RbAg2ThCl8 (P-1, no. 2); r²SCAN+rVV10; effective mass of electrons at an angle of 2° to the crystallographic a axis: 0.81 m₀; effective electron mass at 17° to the [111] direction: 19 m₀
FrIn3Cl8 (P-3m1, no. 164); r²SCAN+rVV10; ab-plane effective electron mass: 0.42 m₀; electron effective mass along c: 0.95 m₀
Rb2Si4O9 (P6_3/m, no. 176); r2SCAN meta-GGA; ab-plane effective electron mass: 0.47 m₀; electron effective mass along c: 0.40 m₀
SrZn(SeO4)2 (R-3); r2SCAN meta-GGA; ab-plane effective electron mass: 0.45 m₀; electron effective mass along c: 0.57 m₀
Sr4MgFe2O6S2 (P-4m2, no. 115); r2SCAN meta-GGA; ab-plane effective electron mass: 11 m₀
Cs2Pu(PO4)2 (P-3m1, no. 164); r2SCAN meta-GGA; ab-plane effective electron mass: 16 m₀
CuIn5S8 (P-42m, no. 111); r2SCAN meta-GGA; ab-plane effective electron mass: 0.20 m₀; electron effective mass along c: 0.21 m₀ [experiment: CuIn5S8 (alloy, Fd-3m): electron mass 0.2 m_e (fit to temperature-dependent Hall data)]
Dy5Mo2O12 (C2, no. 5); r²SCAN+U; effective mass of electrons at an angle of 4° to the crystallographic a axis: 1.9 m₀; me* along b: 3.0 m₀; electron m* at 4° relative to the a–b plane normal: 9.3 m₀